r2SCAN run on RbSnF3 [R3m] finished: volume per atom = 21.4 Å³ per atom; vs expt.: RbSnF3 (P21/c): volume 20.64 Å³/atom (296 K, diffraction)
PBE run on KGaSe2 [#140] finished: net spin moment = 0.00 μ_B/atom